When GeTe (Fm-3m) is measured, the volume is 27.27 Å³/atom (diffraction).
Q: What does DFT-LDA give for gamma-GeTe in Pnma, No. 62 (remark: doubtful)?
A: The volume is 25.4 Å³/atom.

Task: estimate the MACE-MPA-0 (machine-learned potential) result for the Ti-Ni-Al compound TiNiAl in P3m1, No. 156 (remark: without LO-TO splitting).
Answer: highest zone-center phonon frequency 293 cm-1

Q: What does DFT (PBEsol) give for O3-NaCrO2 in R-3m (-3% uniaxial strain along [1-100]) (remark: not the ground state)?
A: The lowest optical phonon at the zone centre (negative if imaginary) is 186.0 cm⁻¹.

Q: What does MACE-MPA-0 (machine-learned potential) give for Cu4S2TeSe in P-6m2?
A: The lowest optical phonon at the zone centre (negative if imaginary) is -30.20 cm⁻¹.

Task: estimate the rSCAN result for the Ti-Ta-Ir compound TiTaIr4 in F-43m, No. 216 (remark: doubtful: it includes the strain energy of another functional's geometry).
Answer: formation energy -0.31 eV/atom

Task: estimate the DFT (PBE) result for Cs2NaBr3 in P-3m1 (remark: doubtful).
Answer: hole mass (harmonic mean over directions) 1.395 m_e

Q: What does PBE+D3(BJ) give for pyrite-type ZnSe2 in Pa-3, No. 205?
A: The theoretical smallest direct gap is 0.909 eV.

As measured, unstrained MoP (P-6m2) has a highest zone-centre phonon of 409 cm⁻¹ (single crystal, Raman at room temperature).
Task: estimate the DFT (PBE) result for MoP in P-6m2 (+2.4% biaxial strain in the (0001) plane) (remark: without LO-TO splitting).
Answer: highest zone-center phonon frequency 385 cm-1

Q: What does DFT (PBE) give for ordered Ge0.5Si0.5O2 in P63, No. 173 (remark: without LO-TO splitting)?
A: The highest zone-center phonon frequency is 1154 cm-1.

Task: estimate the PET-OMat-S (machine-learned potential) result for ordered In0.2Ga0.8N in R3m, No. 160 ((0001) biaxial strain, ε = -3%).
Answer: volume 12.0 Å³/atom

Task: estimate the PET-MAD-S 1.6 (machine-learned potential) result for MoW2N3 in P-62c.
Answer: volume 10.1 Å³/atom

Task: estimate the r2SCANh result for ordered Ge0.125Si0.875 in P-43m, No. 215.
Answer: theoretical smallest direct gap 1.039 eV